Simulation summary

1. α-Ta: MACE-MPA-0 (machine-learned potential) volume 18.3 Å³/atom [experiment: volume = 18.01 Å³/atom (diffraction)]
2. Cu2SnS3 (space group Cc), (010) surface, 5.8 Å film: DFT-PBE electron affinity 4.81 eV
3. PdTa2S2Se4, sheet: DFT-PBEsol (remark: doubtful) work function 5.44 eV
4. InGa5Se4S2 (space group Cm), sheet, 1 layer: r2SCAN+D3(BJ) (remark: doubtful) ionization potential 6.23 eV
5. ordered TiGe0.5Si1.5 (100) surface (space group C2, #5), 6.3 Å thick layer: DFT-PBEsol density of states within about 0.2 eV of the Fermi level 0.651 states/eV per atom
6. MgAl2Si2 (space group P-3m1, #164): DFT-PBEsol density of states within about 0.2 eV of the Fermi level 0.185 states/eV per atom
7. BiSb3Se4Te2 (space group Pm, #6), sheet, layer count 1: DFT (LDA) electron affinity 4.85 eV
8. Nb2CrFe (110) surface (space group P4/mmm, #123), 6.5 Å thick layer: DFT-PBEsol mean distance to the nearest neighbour 2.563 Å, distance between the film's outermost nuclei 4.404 Å, shortest distance between two atoms 2.466 Å
9. MoSeTe (space group P63mc, #186), sheet, 3L: HSE06@PBE (remark: doubtful: the step to a band edge, which was taken from another method's bands, may not hold here) electron affinity 4.94 eV
10. CoNiCu (space group Imm2, #44): PET-OMat-S (machine-learned potential) lowest optical phonon at the zone centre (negative if imaginary) 166.0 cm⁻¹
11. PdAl (space group P213), (001) surface, 7.4 Å film: DFT-PBE work function 4.43 eV
12. HgCdSTe (space group P-4m2, #115), Ga_Cd, 25% Ga-doped: DFT-r2SCAN theoretical gap between filled and empty levels 0.000 eV
13. Cs3La2LuS6 (space group C2/m, #12): DFT-PBEsol formation energy -1.89 eV/atom
14. NbSnS2 (space group P63/mmc, #194), P_S, on 1 of 16 sublattice sites: DFT-PBEsol substitution energy 1.45 eV
15. ZnCdHg2I8 (space group I-42m, #121): PBE+D3(BJ) volume 39.1 Å³/atom
16. Mo3WS5Se3 (space group P3m1, #156), S_Se^× (site 2 of 3), supercell size: 36 atoms, reference: pure elements: DFT (LDA) (remark: doubtful: it includes the strain energy of another functional's geometry) formation energy -0.86 eV
17. W2Ta (space group P-3m1, #164), Re_Ta, on 1 of 9 sublattice sites: DFT-PBE (remark: doubtful) substitution energy -0.05 eV
18. TaMoS4 (space group P-6m2, #187), vanadium substitutional on tantalum, on 1 of 4 sublattice sites: DFT (LDA) density of states within about 0.4 eV of the Fermi level 0.353 states/eV per atom, net spin moment of the cell 0.004 μB, largest spin moment on one atom 0.001 μB
19. rock-salt CaSe (space group Fm-3m): PBEsol+D3(BJ) theoretical band gap 1.98 eV [experiment: band gap = 3.85 eV (NaCl type, single crystal, 2 K, indirect, X conduction band to Γ valence band)]
20. TiTaC2 (space group R-3m, #166), F_C, on 1 of 14 sublattice sites: PET-MAD-S 1.6 (machine-learned potential) substitution energy -2.47 eV
21. CoPd (11-20) surface (space group R-3m, #166), 6.7 Å thick layer: DFT-PBE density of states within about 0.2 eV of the Fermi level 1.340 states/eV per atom, spin polarisation near the Fermi level -66.60 %, largest spin moment on one atom 2.011 μB
22. Mo3B2 (space group P4/mbm, #127), C_B, on 1 of 12 sublattice sites: DFT-r2SCAN density of states within about 0.4 eV of the Fermi level 0.493 states/eV per atom
23. Ga2AlP2As (100) surface (space group I-4m2, #119), 7.8 Å thick layer: DFT-r2SCAN ionization potential 5.57 eV
24. GaBAsSb (11-20) surface (space group R3m, #160), 5.7 Å thick layer: PET-OMAD-S (machine-learned potential) surface energy 0.77 J/m2